## trigonal NaLiTa2S4 (space group P-3m1), -0.5% equibiaxial strain in (0001)
DFT-r2SCAN results
volume: 17 Å³/atom

## layered LiCoO2 (space group R-3m), +1.2% uniaxial strain along [1-100]
r2SCAN+rVV10 results
volume: 8 Å³/atom
measured: unstrained LiCoO2 (R-3m): volume 8.04 Å³/atom (298 K, diffraction)

## tetragonal PtPd2NiGe2 (space group P-4m2)
SevenNet-l3i5 (machine-learned potential) results
volume: 15 Å³/atom

## tetragonal KAuS2 (space group P4/mbm)
DFT-r2SCAN results
volume: 25 Å³/atom

## tetragonal TiVCo2Sb2 (space group P-4m2)
optB86b-vdW results
volume: 16 Å³/atom

## cubic ZrNi4Ag (space group F-43m)
DFT-PBEsol results
volume: 13 Å³/atom

## orthorhombic CsRbLi2Br4 (space group Amm2)
PET-OMat-S (machine-learned potential) results
volume: 34 Å³/atom

## orthorhombic TaAu (space group Cmcm)
DFT-r2SCAN results
volume: 17 Å³/atom